Simulation summary

Formula  System  lab value  Theory  Volume [Å³/atom]
beta-Sn  at 1 gigapascals  Sn (I41/amd) at ambient pressure: volume = 27.05 Å³/atom (diffraction)  LDA+SOC  26.0
Ir  at 12 gigapascals  Ir (Fm-3m) at ambient pressure: volume = 14.15 Å³/atom (diffraction)  r2SCAN  13.8